Simulation summary

Formula  Space group  System  Theory  Remark  Result  measured
GaNi₂Zn  P4/mmm  -  SevenNet-l3i5 (machine-learned potential)  doubtful: it relaxed to a cell whose proportions differ from the given one's by over 8%; without LO-TO splitting  highest-frequency Γ mode without LO–TO splitting 232 cm-1  -
Cu₅Si (pentacopper silicide)  P6̄2m  -  HISS  -  V/N 11.9 Å^3/atom  -
In2SeBr4  I4/mmm  -  rev-vdW-DF2  -  wavenumber of the lowest-lying optical phonon at the Brillouin zone centre (negative if imaginary) 20.26 cm-1  -
In4NP2Sb  P-4m2  -  TM  -  ΔH_f 0.05 eV/atom  -
TeO₂ (tellurium dioxide)  C2  (100) biaxial strain, ε = +3%  DFT-PBEsol  doubtful: it relaxed to a cell whose proportions differ from the given one's by over 8%  wavenumber of the lowest-lying optical phonon at the Brillouin zone centre (negative if imaginary) 89.94 cm-1; one-third of the trace of the high-frequency dielectric tensor 5.251; n_∞ (orientational average) 2.292  unstrained TeO2 (alpha, tetragonal paratellurite, P41212): electronic permittivity 5.38 (single crystal, along c, 300 K, FT-IR reflectance); unstrained TeO2 (phase not stated): refractive index 2.26 (at 633 nm, circularly polarised light)
fluorite-type platinum dialuminide  Fm3̄m  -2.4% axial strain in the [001] direction  hybrid DFT (HSE06)  -  wavenumber of the lowest-lying optical phonon at the Brillouin zone centre (negative if imaginary) 238.3 cm-1  -
Al₇AuCa₂  P4̄m2  -  hybrid DFT (HSE06)  doubtful  DOS within ~0.2 eV of E_F 0.145 states/eV per atom  -
ordered BeSn₀.₅Ge₀.₅P₂  I4̄  -  DFT-PBEsol  doubtful  one-third of the trace of the high-frequency dielectric tensor 11.17; n_∞ (orientational average) 3.342  -